Calculated properties

Formula & Symmetry & System & lab value & Method & Remark & Result \\
\hline
tetragonal CdSn3Cu2O6 & P4mm & (001) biaxial strain, ε = -2.25% & - & r2SCAN+rVV10 & - & net moment 0.04 μB/atom \\
monoclinic SnGe3Si2N8 & Pm & +0.8% [100] uniaxial strain & - & GGA-PBEsol & - & volume 12.4 Å³/atom \\
La2YLuO6 & P3m1 & - & - & revPBE & doubtful: it includes the strain energy of another functional's geometry & energy of formation -3.35 eV/atom \\
Fe2CoNi & P4/mmm & - & - & LDA & doubtful & mean Fermi velocity 2.217 10⁵ m/s \\
demicheleite-(Br) (BiSBr) & Pnma & - & - & PBEsol+D3 & doubtful & hole mass (harmonic mean over directions) 1.006 m_e \\
trigonal GaAlNP & P3m1 & - & - & LDA & - & volume 14.8 Å³/atom \\
chalcopyrite CuGaSe2 & I-42d & -1.5% biaxial strain in the (001) plane & - & GGA-PBE & - & energy relative to the unstrained cell 2.521 meV/atom; mean in-plane stress, positive in tension -1.212 GPa \\
monoclinic GeSi2N4 & P21/m & -1% [010] uniaxial strain & - & PET-OMat-S (machine-learned potential) & - & energy relative to the unstrained cell 1.403 meV/atom; uniaxial stress, positive in tension -4.187 GPa \\
Zn2SeTe & P3m1 & -3.6% uniaxial strain along [0001], other dimensions held & unstrained ZnSe0.5Te0.5 (alloy, F-43m): band gap 2.3 eV & GLLB-SC & - & computed band gap 1.28 eV \\
orthorhombic Li2YTe2F & Cmmm & - & - & GGA-PBEsol & - & mean electron mass 0.32 m_e \\
monoclinic SnGeSi4N8 & Pm & +1.2% [100] uniaxial strain & - & PBE+D3 & - & computed smallest direct gap 2.869 eV \\
TaMoS4 & P-6m2 & -1% biaxial strain in the (0001) plane & - & PBE+D3(BJ) & without LO-TO splitting & top optical phonon 453 cm-1 \\
tetragonal CdSc2S4 & I-4 & - & - & PET-OMAD-S+D3(BJ) (machine-learned potential) & without LO-TO splitting & top optical phonon 371 cm-1 \\
hexagonal NaBeAs & P63/mmc & - & volume 18.85 Å³/atom (diffraction) & PET-MAD-S 1.6 (machine-learned potential) & - & volume 18.7 Å³/atom \\
trigonal Mo2SSe3 & P-3m1 & P-3m1 ordering, 20% unlike pairs & - & r2SCAN+rVV10 & - & energy of formation -0.83 eV/atom \\
Li12Mn4SO11 & Amm2 & - & - & r²SCAN & not the ground state & net moment 0.57 μB/atom \\
VS2 & - & nanosheet, biaxial in-plane strain ε = +0.8% & - & LDA & - & density of states within about 0.2 eV of the Fermi level 0.769 states/eV per atom; energy relative to the unstrained cell 1.264 meV/atom; mean in-plane stress, positive in tension 0.922 N/m \\
trigonal Fe6SnGe2Si3 & P3m1 & - & - & r2SCAN+rVV10 & - & density of states within about 0.4 eV of the Fermi level 0.595 states/eV per atom; spin polarisation near the Fermi level -15.44 %; largest spin moment on one atom 2.066 μB \\
trigonal ScGe2SbSe5 & P3m1 & - & - & GGA-PBE & doubtful & mean electron mass 0.58 m_e \\
orthorhombic Zr2NbRu3Si3 & Amm2 & - & - & PET-OMat-S (machine-learned potential) & - & shear modulus (Hill average) 91.36 GPa; Young's modulus (Hill average) 236.5 GPa \\
orthorhombic RuB4 & Pnnm & - & - & GGA-PBE & - & lattice constant a 4.756 Å; lattice constant b 5.540 Å; lattice constant c 3.130 Å; density 5.811 g/cm³; mean distance to the nearest neighbour 1.803 Å; shortest distance from B to its first shell of neighbours 1.727 Å \\
CoNi4Si10 & C2/m & +0.5% biaxial strain in the (001) plane & - & GGA-PBEsol & - & volume 12.9 Å³/atom \\
hexagonal Co2MoVAs4 & P-6m2 & - & - & PW91 & - & energy of formation -0.21 eV/atom \\
hexagonal LaNi4Cu & P-6m2 & +0.5% [0001] uniaxial strain & - & GGA-PBEsol & doubtful & net moment 0.09 μB/atom \\
trigonal GeSi5 & P3m1 & -2% [0001] uniaxial strain & - & HSE06@PBE & - & computed band gap 0.94 eV \\
TaRu & P4/mmm & - & - & GGA-PBEsol & without LO-TO splitting & top optical phonon 156 cm-1 \\
Hf2P3I3 & Pm & -0.8% biaxial strain in the (001) plane & - & PBE+D3(BJ) & - & volume 24.6 Å³/atom \\
monoclinic HfTi7Si8 & Cm & -1.6% [010] uniaxial strain & - & LDA & - & volume 14.4 Å³/atom \\
CsBa2PCl2 & P-6m2 & - & - & GGA-PBE & - & lowest optical phonon at the zone centre (negative if imaginary) 28.54 cm⁻¹ \\
monoclinic MgZn3O4 & Cm & - & MgZn3O4 (alloy, P63mc): band gap 3.83 eV (film, optical absorption) & PW91 & - & computed band gap 1.43 eV \\
alpha-cristobalite SiO2 & P41212 & uniaxial strain ∥ [100]: +2.4%, transverse dimensions constant & unstrained SiO2 (phase not stated): band gap 9.0 eV (300 K) & GGA-PBE & - & computed band gap 6.03 eV \\
monoclinic Ga6PAs2Sb3 & Pm & +1% [010] uniaxial strain & - & PET-OMat-S (machine-learned potential) & - & volume 26.5 Å³/atom \\